Computed values

We ran DFT (r2SCAN) on the (111) surface plane of cubic MnCo7 (Fm-3m) (remark: on the Co side of (111), next to Co) and found that its DFT-r2SCAN reaction barrier for CH4 dissociation starting from the free molecule and clean surface is 0.811 eV, its adsorption energy ΔE_ads of CH4 dissociated into neighboring fragments, calculated with r2SCAN is -0.16 eV and its CH4 dissociation TS energy (r2SCAN) is 0.81 eV. We ran DFT (r2SCAN) on monoclinic ZnInGeAs3 (Cm) and found that its formation energy is -0.26 eV per atom. We ran the study of a defect (r2SCAN, against HSE06's band edges, with one trapped carrier's self-interaction removed) on a Sb_Sn center in orthorhombic Ca3Sn2O7 (Cmc21) and found that its ΔHf of the defect at EF = E_VBM + Eg/2 in its most favorable growth limit is -1.02 eV. We ran DFT (r2SCAN) on the (101) surface plane of tetragonal Nb4ZnSi (P4/mcc) and found that its vacuum work function is 4.02 eV. When B2 NiAl (Pm-3m) is calculated with r2SCAN, at 300 K with vibrations, the r2SCAN volume at 300 K including vibrational effects is 11.89 Å³/atom. As measured, it has a volume of 11.96 Å³/atom (diffraction). We ran DFT (r2SCAN) on a dilute As impurity in anti-NiAs-type niobium mononitride and found that its ΔH_sol(As on N site) is 3.74 eV, its solution energy of As on the N site at saturation is 4.79 eV and its ΔV per As-for-N substitution is 14.2 Å³. When Sc2Hg3In3 (Pmmm) is calculated with r2SCAN+rVV10, the equilibrium crystal shape (ECS) elongation is 1.01, the degree of flatness of the equilibrium particle shape is 1.008, the percentage area of the main crystallographic form in the equilibrium habit is 40 %, the mean specific surface energy of the Wulff polyhedron is 1.06 J/m2, the ΔEf (5 nm particle) is -0.206 eV per atom and the equilibrium morphology sphericity is 0.96. When orthorhombic Y3C2 (Fddd) is calculated with r2SCAN+rVV10, the formation energy is -0.42 eV per atom. We ran DFT (r2SCAN) on trigonal ZrCu2P2 (P-3m1) and found that its shear modulus G is 67 GPa and its E-modulus is 173 GPa. We ran DFT (r2SCAN) on Fe8Co2Si (R-3m) and found that its net magnetization is 2.13 μB/atom. When monoclinic Pr2C2I (C2/c) is calculated with r2SCAN+rVV10, the atomic volume is 23.1 Å³/atom. When the (11-23) surface plane of rhombohedral LiSnBr3 (R3c) is calculated with r2SCAN+rVV10, the surface energy is 0.24 J/m2.